Crystal & Symmetry & Method & Volume [Å³/atom] & experimental value \\
\hline
SnGeAs3P & P2, monoclinic & HSE06 & 27.2 & - \\
AgCdIn2 & P4/mmm, tetragonal & r2SCAN & 22.1 & - \\
CoCr(BO3)2 & R-3, rhombohedral & r2SCAN+U & 8.3 & - \\
CaTiO3 & Pna21 & r2SCAN & 11.2 & CaTiO3 (Pnma): volume = 11.17 Å³/atom (diffraction) \\
Tl2TaNbO6 & R3, rhombohedral & HSE06 & 20.5 & - \\
CdZn2O3 & Cmc21 & HSE06+D3 & 12.9 & - \\
Ca2PbZr3O9 & Pnma, orthorhombic & r2SCAN & 13.3 & - \\
Y6N5 & C2/m & r2SCAN & 16.2 & - \\